Task: estimate the r2SCAN meta-GGA result for Ag₂CdS₂Se₂Sn (C2).
Answer: mean atomic volume 26.2 Å3/atom

Q: What does DFT (PBEsol) give for Hg₂MgS₆Zn₃ (P3m1) (at 1 GPa)?
A: The mean atomic volume is 21.4 Å3/atom.

Task: estimate the r2SCAN+D3(BJ)-ATM+SOC result for BaMg3La2 (P4/mmm) (-1.5% uniaxial strain along [110]).
Answer: mean atomic volume 33.7 Å3/atom

Task: estimate the r2SCAN meta-GGA result for dimagnesium silicate (I4̄2d).
Answer: mean atomic volume 11.1 Å3/atom
In the lab, Mg2SiO4 (Pnma) shows a volume of 10.37 Å³/atom (295 K, diffraction).

Q: What does rev-vdW-DF2 give for rock-salt indium(II) selenide (Fm3̄m)?
A: The mean atomic volume is 25.5 Å3/atom.

Q: What does HISS give for Ge₂Ni₂TiZr (R3m)?
A: The mean atomic volume is 15.5 Å3/atom.

Task: estimate the HSE06 hybrid DFT result for AgAuGa₄In₂La₂ (C2) ((001) biaxial strain, ε = -0.8%).
Answer: mean atomic volume 22.0 Å3/atom

Q: What does r2SCAN meta-GGA give for Mg4ZnSe5 (I4/m)?
A: The mean atomic volume is 20.2 Å3/atom.